* ordered Ga0.25Al0.25In0.5Sb0.25As0.75 (Pmm2): DFT-HSE06 calculated minimum direct band gap 0.827 eV, polycrystalline shear modulus in the Voigt-Reuss-Hill approximation 34.04 GPa, Hill Young's modulus EH 85.98 GPa, Poisson's ratio (Voigt–Reuss–Hill average) 0.263, estimated Vickers hardness (empirical correlation) 5.140 GPa, polycrystalline longitudinal sound velocity 4.527 km/s
* MgSiO3 (Ibam), +2.25% shear strain between [001] and [010]: DD-r²SCANH calculated minimum direct band gap 9.236 eV; vs measured: unstrained MgSiO3 (enstatite, Pbca): band gap 8.8 eV (300 K, normal-incidence specular reflectance)
* Cs2NaAlF6 (Fm-3m): HSE06@PBE calculated minimum direct band gap 9.328 eV
* MgZn5Te6 (P3m1): GW (G₀W₀@HSE06) calculated minimum direct band gap 2.745 eV
* chalcopyrite ZnSnP2 (I-42d): DFT-HSE06 calculated minimum direct band gap 1.755 eV; vs measured: band gap 1.68 eV
* BaMgTe2 (R-3m): optB88-vdW calculated minimum direct band gap 1.714 eV
* TiSi6C7 (R3m): DFT-HSE06 calculated minimum direct band gap 2.268 eV
* Ba2CaMgZn2Se6 (C2/m): DFT-HSE06 calculated minimum direct band gap 2.992 eV
* CsZnAs (P4/nmm): rSCAN (remark: doubtful: the gap is so narrow that the bands may be crossed or inverted) calculated minimum direct band gap 0.048 eV
* chalcopyrite-type CuPN2, uniaxially strained by +2.25% along [110]: SG4 calculated minimum direct band gap 1.952 eV
* ordered Ba0.5Sr0.5CaSi0.75Ge0.25 (I4mm): DFT-PBEsol (remark: doubtful: the gap is so narrow that the bands may be crossed or inverted) calculated minimum direct band gap 0.115 eV
* InAl2PAs2 (I-4m2), pressurized to 1 GPa: DSH calculated minimum direct band gap 2.152 eV
* ScLiO2 (R-3m): DFT-r2SCAN calculated minimum direct band gap 4.375 eV
* NaGaGe (P63/mmc): CAM-B3LYP calculated minimum direct band gap 3.060 eV
* sodium bisulfide (NaHS) (I4/m), under biaxial strain of +2.4% in the (001) plane: evGW0@r²SCAN calculated minimum direct band gap 5.399 eV
* GaPS2Se2 (P1): mBJ calculated minimum direct band gap 3.009 eV
* B2PSb (R3m): AK13 calculated minimum direct band gap 1.640 eV
* La2GaSbTe6 (Cm): r²SCAN+D3(BJ) calculated minimum direct band gap 0.716 eV
* CIn4Cl6O (R3m): HSE06+D3(BJ) calculated minimum direct band gap 2.936 eV
* PN2F5 (Immm): DSH+SOC calculated minimum direct band gap 14.40 eV
* HfZrSnS6 (P312): HSE12s calculated minimum direct band gap 1.729 eV
* ordered Sc0.25In0.5Al0.25N (Amm2), pressurized to 15 GPa: r²SCANh calculated minimum direct band gap 2.693 eV
* Rb2LiSbCl6 (Fm-3m): DFT-HSE06 calculated minimum direct band gap 4.183 eV
* Sr2BaBN3 (P4/mmm): DFT-r2SCAN calculated minimum direct band gap 0.462 eV
* CaBiO2Cl (Cmcm): HSEsol calculated minimum direct band gap 4.734 eV
* scandium sesquisulfide (Sc2S3) (C2/m): vdW-DF-cx calculated minimum direct band gap 1.522 eV; vs measured: Sc2S3 (Fddd): band gap 2.8 eV
* YTeBr (Pmmn), under biaxial strain of +1% in the (001) plane: GW (G₀W₀@HSE06) calculated minimum direct band gap 2.893 eV
* ordered Hf0.25Zr0.5Ti0.25O2 (P-42m): DFT-HSE06 calculated minimum direct band gap 5.173 eV
* RhAsSe (P213), at 10 GPa: HSE12s calculated minimum direct band gap 2.126 eV
* Ga2AlBAs4 (R3m): DFT-HSE06 calculated minimum direct band gap 0.803 eV, mh* (harmonic average over directions) 0.169 m₀
* Ag2TeI4 (I4/m), (100) plane strained biaxially by +1.6%, remaining dimensions unchanged: WC calculated minimum direct band gap 1.547 eV
* KPN2 (Fd-3m): PBEsol+D3(BJ) calculated minimum direct band gap 2.477 eV